DFT results

dolomite calcium magnesium dicarbonate (space group R-3)
functional: HSE06
volume: 10.7 Å³/atom
experimental value: volume = 10.69 Å³/atom (diffraction)

AlBe4Fe (space group F-43m)
functional: PBE
shear modulus: 133 GPa
Young's modulus: 309 GPa